Calculated properties

Crystal & Symmetry & Case & Method & Remark & Result & experimental value \\
\hline
LaY2Ga & Pmm2 & - & PBEsol & - & density of states within about 0.2 eV of the Fermi energy 1.378 states/eV per atom; Fermi-surface average of vF 1.999 10⁵ m/s; Hill shear modulus 14.53 GPa; Young's modulus E in the Hill approximation 38.90 GPa; orientationally averaged unscreened plasma frequency 2.980 eV; orientation-averaged ρλ product 16.37 10⁻¹⁶ Ω m² & - \\
tetragonal AuCd2AlSe4 & I-42m & in the unit cell of AgCd2AlSe4 & PBEsol & without LO-TO splitting & highest-frequency Γ mode without LO–TO splitting 335 cm^-1 & - \\
hexagonal Sr2NiCuSb2 & P-6m2 & - & HISS & - & density of states within about 0.2 eV of the Fermi energy 0.199 states/eV per atom; Hill shear modulus 28.86 GPa; Young's modulus E in the Hill approximation 73.99 GPa; elastic stiffness constant C11 110.5 GPa; elastic stiffness constant C12 63.20 GPa; elastic stiffness constant C13 24.91 GPa & - \\
monoclinic ZrTiSi4 & C2/m & - & r2SCAN & - & E_f -0.31 eV/atom & - \\
tetragonal FeCo5Ge2 & I4/mmm & - & MACE-MPA-0 (machine-learned potential) & - & bulk modulus K 195 GPa & - \\
Rb2Li2Cd2Se3S & C2 & - & r2SCAN & - & atomic volume 26.5 Å³ per atom & - \\
monoclinic SrCa5O6 & C2/m & -0.5% biaxial strain parallel to (001) & HSE06 & - & computed direct band gap 5.472 eV & - \\
trigonal InAlP2 & P3m1 & [0001] axis strained uniaxially by -1.5% & QSGW & - & computed direct band gap 2.733 eV & In0.5Al0.5P (zincblende random alloy, F-43m): smallest direct gap = 2.6 eV (film, low-temperature optical absorption) \\
orthorhombic BaLaAgS3 & Cmcm & [001] axis strained uniaxially by +1.5% & HSE06 & - & atomic volume 26.6 Å³ per atom & - \\
Sr2PtZnN & P4/mmm & - & r2SCAN & - & ρλ figure of merit for c-axis transport 6.795 10⁻¹⁶ Ω m² & - \\
orthorhombic RbAu2PS4 & I222 & - & HISS+SOC & - & computed bandgap energy 3.00 eV & - \\
VCuGa2 & P4/mmm & - & HSE06 & - & E_f -0.24 eV/atom & - \\
Sc3ZrSb2 & P-4m2 & - & PET-MAD-S 1.6 (machine-learned potential) & - & atomic volume 23.4 Å³ per atom & - \\
orthorhombic BeZnS2 & Pmc21 & - & HSE06 & - & minimum optical phonon frequency ω_min at the Γ point (imaginary modes negative) 83.19 cm^-1 & - \\
hexagonal NaO & P63/mmc & - & LC-ωPBE & - & computed bandgap energy 9.72 eV & - \\
monoclinic GaBrI2 & Cm & - & HSE06+D3 & - & atomic volume 40.7 Å³ per atom & - \\
rhombohedral Ta2Ni3Ir & R-3m & in the unit cell of Ta2CoNi3 & HSE06 & - & density of states within about 0.2 eV of the Fermi energy 0.710 states/eV per atom & - \\
monoclinic Sc3HfZr2Ni6 & C2/m & +2% (001) biaxial strain, out-of-plane dimension fixed & r2SCAN+rVV10 & - & density of states within about 0.4 eV of the Fermi energy 0.791 states/eV per atom; E_strain 10.84 meV atom⁻¹; average in-plane normal stress (+ tensile, − compressive) 5.253 GPa & - \\
tetragonal TaNbCo2Si2 & P-4m2 & - & HSE06 & - & mass per unit volume 8.607 g/cc; average distance from each atom to its closest neighbor 2.411 Å; average nearest-neighbor distance around Nb (CN = 4) 2.410 Å; average nearest-neighbor distance around Ta (CN = 4) 2.414 Å & - \\
tetragonal BaZnIn3 & I4mm & - & r2SCAN & - & density of states within about 0.2 eV of the Fermi energy 0.341 states/eV per atom; orientationally averaged unscreened plasma frequency 4.920 eV; bare in-plane plasma frequency ωp,ab 5.351 eV; orientation-averaged ρλ product 17.94 10⁻¹⁶ Ω m²; product of resistivity and electron mean free path in the ab plane 15.77 10⁻¹⁶ Ω m² & - \\
orthorhombic Au2SiSe3 & Imm2 & - & LDA & - & atomic volume 23.6 Å³ per atom & - \\
β-NaS & P63/mmc & +1% biaxial strain parallel to (0001) & PBE0@PBE & - & computed direct band gap 3.128 eV & - \\
Au2ZnSnS3Te & Cm & - & PBEsol & - & density of states within about 0.2 eV of the Fermi energy 0.200 states/eV per atom & - \\
tetragonal TiPt2Ni & P4/mmm & in the unit cell of ZrPt2Ni & r2SCAN & - & minimum optical phonon frequency ω_min at the Γ point (imaginary modes negative) 57.88 cm^-1 & - \\
tetragonal Sn2SiGeO8 & I-4m2 & - & SevenNet-0 (machine-learned potential) & without LO-TO splitting & highest-frequency Γ mode without LO–TO splitting 927 cm^-1 & - \\
B1 BaO & - & +1% biaxial strain parallel to (001) & PBEsol & - & atomic volume 21.2 Å³ per atom & - \\
cubic K2NbRuO6 & Fm-3m & - & TM & - & atomic volume 12.3 Å³ per atom & - \\
MgAgPdZn & F-43m & - & rSCAN & - & E_f -0.39 eV/atom & - \\
trigonal Pt3CuAl2 & P3m1 & +3.6% (0001) biaxial strain, out-of-plane dimension fixed & EAM (force field) & doubtful: it relaxed to a cell whose proportions differ from the given one's by over 8%; without LO-TO splitting & highest-frequency Γ mode without LO–TO splitting 234 cm^-1 & - \\
La2Y3LiS8 & P1 & - & MACE-MPA-0 (machine-learned potential) & - & atomic volume 21.8 Å³ per atom & - \\
kesterite-type Cu2ZnSnSe4 & - & under an applied pressure of 3 GPa & PET-OMAD-S (machine-learned potential) & - & atomic volume 21.7 Å³ per atom & Cu2ZnSnSe4 (I-42m) at ambient pressure: volume = 22.93 Å³/atom (diffraction) \\
cubic Cs2AgBiBr6 & Fm-3m & +0.5% biaxial strain parallel to (001) & r2SCAN & - & E_strain 0.200 meV atom⁻¹; average in-plane normal stress (+ tensile, − compressive) 0.213 GPa & - \\